Simulation summary

According to GGA-PBEsol, Ru₂CoPtAl₄ (P4/mmm) has a calculated band gap of 0.00 eV. At the MACE-MPA-0 (machine-learned potential) level, LaAl₃O₆ (R3) shows a lowest optical phonon at the zone centre (negative if imaginary) of 130.5 cm⁻¹. According to r²SCAN, GeSb₂S₂Te₂ (R3m) (+3% biaxial strain in the (0001) plane) has a calculated smallest direct gap of 0.610 eV. At the GGA-PBE level, rhombohedral BaTiO3 (R3m) (+1% uniaxial strain along [0001]) shows a mean transverse strain of -0.080 %. At the GGA-PBE level, Sr4AgCuO8 (C2/m) (-4.5% biaxial strain in the (001) plane) shows a lattice constant a of 12.46 Å, a lattice constant b of 3.842 Å, a lattice constant c of 8.163 Å, a density of 5.736 g/cm³, a mean distance to the nearest neighbour of 2.064 Å and a shortest distance from O to its first shell of neighbours of 1.908 Å. At the r²SCAN level, GaAlO₃ (R-3c) (on the lattice of InAlO3) shows a calculated band gap of 2.50 eV. In experiments on GaAlO3 (alloy, R-3c), the band gap is 6.45 eV (film, XPS energy-loss onset). According to GGA-PBE, TiSiO₄ (C2) (+1% biaxial strain in the (100) plane) has a volume of 19.2 Å³ per atom. At the PBE0 level, InTaS₂Se₂ (Pm) (+0.5% biaxial strain in the (100) plane) shows a calculated smallest direct gap of 1.522 eV. According to MACE-MPA-0 (machine-learned potential), LiCu₂F₅ (Cmcm) (+2.4% uniaxial strain along [001]) has a volume of 13.0 Å³ per atom. According to SCAN, a two-dimensional crystal of BiSbS₃ (+1.5% biaxial strain in its plane) has an energy relative to the unstrained cell of 3.807 meV/atom and a mean in-plane stress, positive in tension of 1.425 N/m. At the PW91 level, Ta₂Nb₂WB₅ (R-3m) (remark: doubtful: it includes the strain energy of another functional's geometry) shows a formation energy of -0.55 eV per atom. At the PET-MAD-S 1.6 (machine-learned potential) level, Ga₅Al₂N₇ (R-3m) shows an elastic constant C44 of 138.6 GPa, a Poisson's ratio (Hill average) of 0.237, a longitudinal speed of sound in a polycrystal of 8.473 km/s, a transverse speed of sound in a polycrystal of 4.975 km/s and an elastic Debye temperature of 787.6 K. According to GGA-PBE, Ta₂VMn (P2/m) (-2% biaxial strain in the (001) plane) has a density of states within about 0.2 eV of the Fermi level of 1.004 states/eV per atom, a mean Fermi velocity of 3.623 10⁵ m/s and a mean in-plane stress, positive in tension of -5.155 GPa. At the PET-OMat-S (machine-learned potential) level, La₂FeAlO₆ (P4/mmm) shows a bulk modulus of 151 GPa. According to LAK, Nb₂TiTaO₈ (Pmmm) (on the lattice of Nb2TiVO8) has a density of states within about 0.4 eV of the Fermi level of 0.490 states/eV per atom. At the LDA level, Mo₂S₃Se (P3m1) (+1.2% uniaxial strain along [1-100]) (remark: doubtful) shows a mean electron effective mass of 0.58 electron masses. At the GGA-PBEsol level, Hg₂BrI (I4mm) (+1% biaxial strain in the (110) plane) shows a volume of 32.6 Å³ per atom. At the r²SCAN level, Sr₂HfZrO₆ (Fm-3m) (at 3 GPa) (remark: doubtful) shows a hole mass (harmonic mean over directions) of 1.244 m_e. At the MACE-MPA-0 (machine-learned potential) level, Fe2PtNi2 (R-3m) shows a bulk modulus of 183 GPa. At the GGA-PBE level, AlSn (P-6m2) (-4.5% uniaxial strain along [0001]) shows a density of states within about 0.2 eV of the Fermi level of 0.387 states/eV per atom and a uniaxial stress, positive in tension of -5.387 GPa. At the GGA-PBE level, GaAlAs2 (P3m1) (P3m1 order with 50% unlike pairs) shows an energy relative to the P3m1 order with 17% unlike pairs of 1.162 meV/atom. According to LDA, Hf6ReGa2 (P-62m) (remark: doubtful: it includes the strain energy of another functional's geometry) has a formation energy of -0.30 eV per atom. At the GGA-PBE level, AlNbO₄ (P-4m2) shows a volume of 10.1 Å³ per atom. At the LDA level, B1 YSe (-1.2% biaxial strain in the (001) plane) shows a density of states within about 0.2 eV of the Fermi level of 0.460 states/eV per atom, a mean Fermi velocity of 8.877 10⁵ m/s, an energy relative to the unstrained cell of 5.450 meV/atom and a mean in-plane stress, positive in tension of -3.300 GPa. At the GGA-PBEsol level, ZrN (Fm-3m) (on the lattice of InN) shows a bulk modulus of 205 GPa. Experiment gives unstrained ZrN (Fm-3m) a bulk modulus of 216 GPa (single crystal, from measured single-crystal elastic constants). According to GGA-PBEsol, Sr₂AlNbO₆ (P4/mmm) (remark: without LO-TO splitting) has a highest zone-center phonon frequency of 765 cm⁻¹. At the r²SCAN level, InAlSb₂ (P3m1) shows a transverse speed of sound in a polycrystal of 2.315 km/s and an elastic Debye temperature of 241.0 K. According to GGA-PBE, WMo2CrN4 (P-3m1) (remark: doubtful: it includes the strain energy of another functional's geometry) has a formation energy of -0.35 eV per atom. According to r2SCAN+D3(BJ), alpha-Rh₂O₃ (+1% biaxial strain in the (0001) plane) has a calculated smallest direct gap of 1.166 eV. Measurements on unstrained Rh2O3 (III, Pbca) find a band gap of 1.2 eV. At the HSE06@PBE level, Mg2SSe (R3m) shows a calculated band gap of 3.66 eV. According to GGA-PBEsol, HfZrO₄ (P-4m2) (-1% biaxial strain in the (001) plane) has a lattice constant a of 3.533 Å, a lattice constant c of 5.177 Å, a density of 8.572 g/cm³, a mean distance to the nearest neighbour of 2.057 Å, a shortest distance from Zr to its first shell of neighbours of 2.063 Å and a longest distance from Zr to its first shell of neighbours of 2.063 Å. At the optB88-vdW level, TiTeSe (P3m1) (on the lattice of PdTeSe) shows a calculated band gap of 0.00 eV.